{"compound": "ScIn2Ga2N5", "space_group": "R3m", "system": "Cd_Ga (site 1 of 2), 1 in 6", "method": "LDA", "remark": "doubtful: a missing or small moment may come from starting with too little spin, or none", "calculated largest E_g near the Fermi energy [eV]": 0.796, "calculated E_LUMO − E_HOMO [eV]": 0.000}
{"compound": "delafossite PdCoO2", "system": "Cu_Pd, 1 in 7", "method": "PBEsol+DMFT", "largest long-lived d-shell local moment in the paramagnetic state [μ_B]": 0.093, "maximum short-time (τ = 0) d-shell moment [μ_B]": 1.038}
{"compound": "Rh3Ni", "space_group": "Pmmm", "method": "r²SCAN", "near-Fermi-level density of states (DOS, window half-width ≈ 0.4 eV) [states/eV per atom]": 1.517}
{"compound": "CsMg4Bi3", "space_group": "P4/mmm", "system": "Zn_Mg, 1 in 16", "method": "r2SCAN+rVV10+SOC", "substitutional energy [eV]": 0.86}
{"compound": "Y4AlCl5", "space_group": "P-1", "system": "V_Y^0 (next to 2 Al and 4 Cl), 30-atom cell", "method": "r²SCAN", "average outward displacement of the defect's nearest neighbors [angstrom]": 0.009, "largest displacement of a host atom [angstrom]": 0.570}
{"compound": "Ru2IrSi3", "space_group": "P4/mmm", "method": "PET-OMAD-S (machine-learned potential)", "volume per atom [Å^3/atom]": 12.6}
{"compound": "BiMnO3", "space_group": "Pnma", "method": "HSE06", "net spin moment [μB/atom]": 0.80, "measured": "BiMnO3 (monoclinic distorted perovskite, C2/c): saturation moment per atom 0.72 μB (ceramic, 5 K, magnetometry)"}
{"compound": "WTiSn2S8", "space_group": "C2/m", "system": "V_S^0 (next to 2 Sn and 1 Ti), 24-atom cell, from the pure elements", "method": "PBEsol", "formation enthalpy [eV]": 0.52}